DFT results

Pb2HfNbO6 in I4mm (at 5 GPa) was studied in DFT-PBEsol, where its average volume per atom equals 13.3 Å^3/atom.
LiSr2Ge3 in Pnnm (-1% uniaxial strain along [010]) was studied in DFT-PBEsol, where its average volume per atom equals 24.4 Å^3/atom.
Experimentally, Sr2TiO4 (I4/mmm) has a volume of 13.58 Å³/atom (diffraction). Within LAK, Ruddlesden-Popper distrontium titanate is found to have an average volume per atom of 14.0 Å^3/atom.
Within DFT-PBEsol, Bi4TeSe3 in R-3m (under biaxial strain of +1% in the (0001) plane) is found to have an average volume per atom of 28.3 Å^3/atom.
AgCuTl2S4 in I-4 was studied in MACE-MPA-0 (machine-learned potential), where its average volume per atom equals 24.6 Å^3/atom.
In experiments on unstrained TiO2 (P42/mnm), the volume is 10.38 Å³/atom (diffraction). TiO2 in P3121 (+1.6% uniaxial strain along [1-100]) was studied in GFN1-xTB (tight binding) (remark: doubtful), where its average volume per atom equals 17.1 Å^3/atom.
BiSbSe3 in R3m (at 8 gigapascals) was studied in DFT-PBEsol, where its average volume per atom equals 23.1 Å^3/atom.
Measurements on Ba2H3NO6 (P-62m) find a volume of 13.09 Å³/atom (150 K, diffraction). Ba2H3NO6 in P-62m was studied in DFT-PBE, where its average volume per atom equals 13.7 Å^3/atom.
Within DFT-PBEsol, Sn2SiGeO8 in P1 (-1.6% biaxial strain in the (010) plane) is found to have an average volume per atom of 17.8 Å^3/atom.
Si5C3 in P-43m (+1.5% biaxial strain in the (001) plane) was studied in Tersoff (force field), where its average volume per atom equals 12.7 Å^3/atom.
Within DFT-PBEsol, Ru2Ir5Co5 in P3m1 is found to have an average volume per atom of 12.6 Å^3/atom.
MoWN2 in P3m1 was studied in DFT-r2SCAN, where its average volume per atom equals 10.2 Å^3/atom.
ZrTi3Si3Ge in Pm (under biaxial strain of +0.75% in the (010) plane) was studied in DFT-PBE, where its average volume per atom equals 16.2 Å^3/atom.
Within PET-OMAD-S (machine-learned potential), Zn3Al2Ge3N8 in Cmm2 (under biaxial strain of +2.25% in the (001) plane) is found to have an average volume per atom of 11.4 Å^3/atom.
Within DFT-PBEsol, SnGe2SiO8 in P-1 (under biaxial strain of -1% in the (001) plane) is found to have an average volume per atom of 9.5 Å^3/atom.
In the lab, MgSiO3 (Pbca) shows a volume of 10.39 Å³/atom (diffraction). MgSiO3 in Imm2 (started as Cm) was studied in MS2, where its average volume per atom equals 8.6 Å^3/atom.